Simulation summary

nickel aluminum bismuth antimonide (Ni4Al2BiSb) in Pm was studied in AM05, where its density of states N(E) averaged over approximately E_F ± 0.2 eV equals 0.476 states/eV per atom.

the Ta-Ti-Al compound TaTiAl6 in C2/m was studied in PBEsol, where its avg. NN distance at the Ti site (12 neighbors) equals 2.804 Å.

Within revTPSS, MoSnSe2Te2 in P3m1 is found to have a density of states N(E) averaged over approximately E_F ± 0.2 eV of 0.310 states/eV per atom.

Within PET-MAD-S 1.6+D3(BJ) (machine-learned potential), a sheet of BiSbSe3 (+2.4% biaxial strain in its plane) is found to have a strain energy E_s of 7.521 meV per atom and a mean in-plane 2D stress (positive = tensile) of 1.678 N/m.

Within PET-OMAD-S+D3(BJ) (machine-learned potential), aluminum yttrium oxide (AlYO3) in P3m1 (at 6 GPa) (remark: without LO-TO splitting) is found to have a maximum zone-center phonon frequency (no LO-TO splitting) of 718 cm^-1.

the Zr-Al compound Zr2Al in I4/mcm was studied in PBE, where its calculated VBM–CBM gap equals 0.0 eV. As measured, Zr2Al (phase not stated) has a band gap of 0 eV (metallic, no gap).

the Mn-Fe-Ni compound MnFeNi2 in I-4m2 was studied in PBEsol (remark: not the ground state), where its density of states N(E) averaged over approximately E_F ± 0.2 eV equals 0.947 states/eV per atom, its average Fermi velocity equals 2.413 10⁵ m/s, its spin polarisation in the vicinity of the Fermi level equals -20.21 % and its maximum spin magnetic moment on a single atom equals 3.040 Bohr magnetons.

Within PBEsol, Zn3S2Se in P31m is found to have an electron effective mass m* of 0.15 m_e.

PtPd3Ni2Si3 in Amm2 (+2% uniaxial strain along [001], other dimensions held) was studied in PET-OMAD-S (machine-learned potential), where its strain energy E_s equals 4.092 meV per atom and its σ_uniaxial (tensile > 0) equals 4.987 GPa.

rutile iridium oxide (uniaxially strained by -2% along [001]) was studied in PBEsol, where its density of states N(E) averaged over approximately E_F ± 0.2 eV equals 0.470 states/eV per atom, its strain energy E_s equals 6.642 meV per atom and its σ_uniaxial (tensile > 0) equals -9.886 GPa.

MnCoNi6 in P4/mmm (-1% uniaxial strain along [001]) was studied in PBE, where its ⟨ε_⊥⟩ equals 0.365 %.

Within LDA, CoNiCuIn in F-43m is found to have a cell volume per atom of 12 Å^3/atom.

1T-vanadium disulfide (at the lattice parameters of VSe2) was studied in LDA (remark: doubtful), where its net magnetization equals 0.0 μB/atom.

A nanosheet of hafnium zirconium sulfide (Hf2ZrS6) (+2% in-plane biaxial strain) was studied in SCAN (remark: doubtful), where its electron effective mass m* equals 0.52 m_e.

Within PBE, Co2Ni2GeSi3 in Pm (on the lattice of Ir2Ni2GeSi3) is found to have a density of states N(E) averaged over approximately E_F ± 0.2 eV of 0.348 states/eV per atom.

WReTe4 in P-6m2 (at 4 GPa) was studied in rev-vdW-DF2, where its density of states N(E) averaged over approximately E_F ± 0.2 eV equals 0.647 states/eV per atom.

Bi2Li2Se3S in Imm2 was studied in PBEsol, where its calculated VBM–CBM gap equals 0.5 eV.

hafnium zirconium titanium selenide (HfZrTiSe6) in P3m1 was studied in PBEsol, where its density of states N(E) averaged over approximately E_F ± 0.2 eV equals 0.482 states/eV per atom.

Within PBEsol, rutile-type zirconia is found to have a cell volume per atom of 13 Å^3/atom. Experiment gives ZrO2 (P21/c) a volume of 11.70 Å³/atom (diffraction).

Within PBE, WV2TaCN3 in P3m1 is found to have a cell volume per atom of 10 Å^3/atom.

scandium lead tin oxide (Sc2PbSnO6) in Pmm2 was studied in PBEsol, where its hole effective mass (harmonic mean over directions) equals 0.717 m_e.

Within PBE+D3(BJ), In8P5As3 in Pm (remark: doubtful: the gap is so narrow that the bands may be inverted) is found to have an electron effective mass m* of 0.02 m_e.

SnGe in F-43m was studied in MACE-MPA-0 (machine-learned potential), where its estimated Vickers hardness (empirical correlation) equals 2.892 GPa, its longitudinal acoustic velocity (polycrystalline average) equals 3.732 km s⁻¹, its speed of sound (shear waves, polycrystal) equals 1.853 km s⁻¹ and its elastic Debye temperature θ_D equals 202.7 K.

Within HSE03, PrNa2Te2F in Cmmm is found to have a net magnetization of 0.3 μB/atom.